Calculations on GaAl5As5P (Cm) with GGA-PBE yield a cell volume per atom of 18 Å3/atom.
Calculations on Al2NAs (P3m1) with PET-OMAD-S (machine-learned potential) yield a cell volume per atom of 16 Å3/atom.
Calculations on CsRb3IrCuC4 (P3m1) with GGA-PBEsol yield a cell volume per atom of 26 Å3/atom.
Calculations on WZ gallium arsenide with PET-OMat-S+D3(BJ) (machine-learned potential) yield a cell volume per atom of 23 Å3/atom. Experiment gives GaAs (F-43m) a volume of 22.59 Å³/atom (diffraction).
With GGA-PBEsol, we obtain for Ca2TeSe (P4/mmm) a cell volume per atom of 28 Å3/atom.
With PET-OMat-S (machine-learned potential), we obtain for ordered Zr0.5Ti0.5Si (Pmn21) a cell volume per atom of 16 Å3/atom.
With PET-OMat-S+D3(BJ) (machine-learned potential), we obtain for ordered ZnS0.4Te0.6 (R3m) a cell volume per atom of 25 Å3/atom.
Calculations on BiSbRuFeO6 (R3) with MACE-MPA-0 (machine-learned potential) yield a cell volume per atom of 13 Å3/atom.
With SevenNet-l3i5 (machine-learned potential), we obtain for rutile chromium dioxide a cell volume per atom of 10 Å3/atom. Experimentally, it has a volume of 9.50 Å³/atom (diffraction).
With DFT-LDA, we obtain for zinc blende ZnS (F-43m) a cell volume per atom of 19 Å3/atom. When it is measured, the volume is 20.51 Å³/atom (diffraction).
Calculations on fergusonite yttrium niobate (C2/c) with SevenNet-l3i5 (machine-learned potential) yield a cell volume per atom of 13 Å3/atom. Experiment gives it a volume of 12.22 Å³/atom (diffraction).
Calculations on TaNbCN (R3m) with PET-OMAD-S (machine-learned potential) yield a cell volume per atom of 11 Å3/atom.
Calculations on MgZn3Si4N8 (P1) with GGA-PBEsol yield a cell volume per atom of 10 Å3/atom.
With GGA-PBE, we obtain for Ba3Cd2Sb4 (C2/m) a cell volume per atom of 36 Å3/atom. As measured, Ba3Cd2Sb4 (C2/m) has a volume of 34.31 Å³/atom (120 K, diffraction).
Calculations on NiAs-type SnCu with DFT-LDA yield a cell volume per atom of 18 Å3/atom. In the lab, it shows a volume of 19.33 Å³/atom (diffraction).
Calculations on tin diselenide (Fd-3m) with GGA-PBE yield a cell volume per atom of 28 Å3/atom. Measurements on SnSe2 (P-3m1) find a volume of 25.73 Å³/atom (diffraction).
With r²SCAN, we obtain for ScInTa2O8 (P2) a cell volume per atom of 12 Å3/atom.
With GGA-PBE, we obtain for cubic ceria a cell volume per atom of 14 Å3/atom. In the lab, CeO2 (Fm-3m) shows a volume of 13.18 Å³/atom (298 K, diffraction).
Calculations on alpha-Al2O3 (R-3c) with PBEsol+D3 yield a cell volume per atom of 9 Å3/atom. Experimentally, it has a volume of 8.50 Å³/atom (diffraction).
Calculations on ordered Sn0.5Ge0.5S (Pmc21) with rVV10 yield a cell volume per atom of 24 Å3/atom.
Calculations on ordered Ge0.125Si0.875 (Cmm2) with PET-MAD-S 1.6 (machine-learned potential) yield a cell volume per atom of 22 Å3/atom.
Calculations on Hf2TiCN2 (I4mm) with GGA-PBEsol yield a cell volume per atom of 11 Å3/atom.
With GGA-PBE, we obtain for AlIn3PAs2Sb (Pm) a cell volume per atom of 29 Å3/atom.
With DFT-LDA, we obtain for Cs3OI (P63/mmc) a cell volume per atom of 36 Å3/atom.
With PET-MAD-S 1.6 (machine-learned potential), we obtain for Pt3Ge (C2/m) a cell volume per atom of 16 Å3/atom.
Calculations on monoclinic AlGaO3 with MACE-MPA-0 (machine-learned potential) yield a cell volume per atom of 10 Å3/atom.
With PET-OMat-S (machine-learned potential), we obtain for Si2CGe (P3m1) a cell volume per atom of 15 Å3/atom.
With PET-MAD-S 1.6 (machine-learned potential), we obtain for lanthanum dodecaboride (Fm-3m) a cell volume per atom of 8 Å3/atom.
With GGA-PBEsol, we obtain for Hf2NbZr3Zn6 (Cmm2) a cell volume per atom of 17 Å3/atom.
With optB88-vdW, we obtain for magnesium diboride (Cmmm) a cell volume per atom of 10 Å3/atom. In the lab, MgB2 (P6/mmm) shows a volume of 9.68 Å³/atom (diffraction).
With PET-OMat-S (machine-learned potential), we obtain for CoNiSi4 (P4/mmm) a cell volume per atom of 13 Å3/atom.
With DFT-LDA, we obtain for Si3C5 (Cm) a cell volume per atom of 11 Å3/atom.